scheelite-type calcium molybdenum oxide [I41/a], shear strain of +6.75% between the [110] and [001] directions / r²SCAN / calculated band gap Eg: 3.76 eV [experiment: unstrained CaMoO4 (tetragonal scheelite, I41/a): band gap 4.5 eV (single crystal, optical absorption)]
TiMoSeTe3 [P-6m2] / rev-vdW-DF2 / calculated band gap Eg: 0.00 eV
Ge2SeTe [P21/m] / HSE06@PBE (remark: doubtful: the k-points may have missed a band edge, or a crossing of bands) / calculated band gap Eg: 0.52 eV
LuBiO4 [I41/amd] / MS-PBEl / calculated band gap Eg: 0.89 eV
MnAu3 [I4/mmm] / r²SCAN (remark: not the ground state) / calculated band gap Eg: 0.00 eV
CoCu3 [P4/nmm] / HISS / calculated band gap Eg: 0.00 eV
CaZrP2O8 [C2/m] / r2SCAN0 / calculated band gap Eg: 6.78 eV
niccolite (nickel monoarsenide), (10-10)-plane biaxial strain: +3% / LDA / calculated band gap Eg: 0.00 eV [experiment: unstrained NiAs (niccolite, P63/mmc): band gap 0 eV (metallic, no gap)]